At the TPSS level, HfP2S6 (Fdd2) (+0.5% biaxial strain in the (001) plane) shows a theoretical band gap of 2.48 eV.

At the PW91 level, rock-salt BaSe (Fm-3m) shows a theoretical band gap of 2.02 eV. When BaSe (Fm-3m) is measured, the band gap is 3.6 eV.

According to r²SCAN, ScGdO₃ (P3m1, #156) has a theoretical band gap of 3.95 eV.

At the rev-vdW-DF2 level, an ultrathin sheet of CdPb₃O₄ (biaxial in-plane strain ε = +0.8%) shows a theoretical band gap of 1.41 eV.

At the GGA-PBEsol level, BaSrHf₂O₆ (Cmmm, #65) (uniaxial strain ∥ [100]: -0.75%) shows a theoretical band gap of 3.66 eV.

At the r2SCANh level, α-PbO2-type GeO₂ (Pbcn, #60) shows a theoretical band gap of 3.56 eV. Experimentally, GeO2 (rutile, P42/mnm) has a band gap of 4.68 eV (10 K, optical absorption).

According to GGA-PBEsol, LaPt2GeSn (Pmm2) (+3% uniaxial strain along [001]) has a theoretical band gap of 0.00 eV.

At the PBE+D3(BJ) level, Sb4S3Se3 (Pm) (+1% uniaxial strain along [010], other dimensions held) shows a theoretical band gap of 0.86 eV. Measurements on Sb4S3Se3 (alloy, Pnma) find a band gap of 1.33 eV (nanostructure, optical absorption).

At the GGA-PBE level, VGe₂Sb (R3m, #160) shows a theoretical band gap of 0.00 eV.

At the GGA-PBE level, Sn₂Si₃Ge₅ (I4̄m2, #119) shows a theoretical band gap of 0.18 eV.

According to vdW-DF-C09, Sc3Al2BN6 (P3m1) (on the lattice of Ga3Al2BN6) has a theoretical band gap of 2.73 eV.

According to MS2, W₂Nb (Fmmm, #69) has a theoretical band gap of 0.00 eV.

According to B3LYP, rutile (TiO₂) (under biaxial strain of -1.5% in the (001) plane) has a theoretical band gap of 3.66 eV. Experiment gives unstrained TiO2 (rutile, P42/mnm) a band gap of 3.0 eV (direct).

At the GGA-PBEsol level, MgZn₂O₃ (Cm, #8) shows a theoretical band gap of 1.49 eV. In experiments on MgZn2O3 (alloy, P63mc), the band gap is 3.99 eV (film, optical transmission).

At the PBE0@PBE level, TaNbO₅ (Pmn2₁, #31) shows a theoretical band gap of 4.77 eV.

At the r²SCAN level, Al₅Ga₃N₈ (P4̄, #81) (-3.6% biaxial strain parallel to (100), zero out-of-plane strain) shows a theoretical band gap of 3.90 eV.